Simulation summary

cubic intermetallic VCrFe₄ (F-43m, #216) | BEEF-vdW (remark: doubtful) | atomic volume: 12.1 Å³/atom
tetragonal platinum palladium silicide (PtPdSi) (P4/nmm, #129) | r2SCAN | atomic volume: 15.1 Å³/atom
triclinic strontium selenide (Sr₂Se₃) (P-1, #2) | PET-MAD-S 1.6 (machine-learned potential) | atomic volume: 30.2 Å³/atom
monoclinic intermetallic V₅Al (C2/m, #12) | HSE06 | atomic volume: 13.5 Å³/atom
monoclinic intermetallic Ba₂Au₂Sn (C2/c, #15) | SevenNet-0 (machine-learned potential) | atomic volume: 31.6 Å³/atom
delafossite CuMnO₂ (R-3m, #166) | SevenNet-0 (machine-learned potential) | atomic volume: 12.1 Å³/atom [experiment: CuMnO2 (C2/m): volume 11.38 Å³/atom (diffraction)]
orthorhombic intermetallic ScZr₂Au₃Al₃ (Amm2, #38), +1% isotropic strain within the (001) plane | r2SCAN-L | atomic volume: 18.8 Å³/atom
tetragonal intermetallic LuYMg₆ (P4/mmm, #123) | PET-OMAD-S (machine-learned potential) | atomic volume: 24.3 Å³/atom
tetragonal Ag₄CuAuNb₂Te₈ (I-4m2, #119) | MACE-MPA-0+D3(BJ) (machine-learned potential) | atomic volume: 29.5 Å³/atom
hexagonal Pb₃Si₃N₈ (P-6, #174), -1.6% isotropic strain within the (0001) plane | PET-MAD-S 1.6 (machine-learned potential) | atomic volume: 13.5 Å³/atom
hexagonal In₅Sb₃S (P6₃/mcm, #193) | PET-OMAD-S (machine-learned potential) | atomic volume: 25.8 Å³/atom
trigonal rubidium chromium vanadium chloride (RbCrVCl₆) (P312, #149) | PBEsol | atomic volume: 27.1 Å³/atom
Y3Au2Ag3 (P-62m) | r2SCAN | atomic volume: 22.7 Å³/atom
TiRh4Al5 (P4/mmm), -1.5% biaxial strain in the (001) plane | MS-B86bl | atomic volume: 13.8 Å³/atom
rhombohedral intermetallic Fe₃Cu₄ (R3, #146), +3% isotropic strain within the (10-10) plane | PBEsol | atomic volume: 11.6 Å³/atom
trigonal Hf₃S₄SeTe (P3m1, #156), -0.8% isotropic strain within the (0001) plane | r2SCAN+D3(BJ) | atomic volume: 23.6 Å³/atom